With MACE-MPA-0 (machine-learned potential), we obtain for GaIn4As3Sb2 [R3m] a volume of 31.2 Å³/atom. With HSE06, we obtain for Cd3Mg2Te5 [Imm2] a volume of 34.7 Å³/atom. With PET-OMat-S (machine-learned potential), we obtain for W2NiCuAl4 [Pmmm] a volume of 14.1 Å³/atom. Calculations on GaCoFe [I4mm] with PBEsol yield a volume of 11.5 Å³/atom. With SevenNet-l3i5 (machine-learned potential), we obtain for PtPd2Ge2 [Cmc21] a volume of 16.2 Å³/atom. Calculations on Al3PAs2 [C2/m] with r2SCAN yield a volume of 17.5 Å³/atom. Calculations on AlIrO4 [P21/c] with MACE-MPA-0 (machine-learned potential) yield a volume of 10.2 Å³/atom. Calculations on TlKCl4 [I41/a] with WC yield a volume of 30.5 Å³/atom. Measurements on it find a volume of 30.33 Å³/atom (diffraction). With PET-OMAD-S (machine-learned potential), we obtain for TaW6 [I4/mmm] a volume of 15.9 Å³/atom. Calculations on MgK2GeSe4 [I-42m] with PBEsol yield a volume of 26.1 Å³/atom. With PBEsol, we obtain for IrCo3Rh4Mn4Si4 [P-43m] a volume of 12.2 Å³/atom. Calculations on AlGaPSb [P2/m] with r2SCAN yield a volume of 25.0 Å³/atom. Calculations on SrBa3LiB3N6 [R-3m] with HSE06 yield a volume of 16.5 Å³/atom. With r2SCAN+D3(BJ)-ATM, we obtain for Zn4AuCa5 [P4/mmm] a volume of 23.7 Å³/atom. With PET-MAD-S 1.6 (machine-learned potential), we obtain for KCsNH5 [Cm] a volume of 17.9 Å³/atom. Calculations on Al5AgNi4 [P4/mmm] with r2SCAN yield a volume of 12.6 Å³/atom.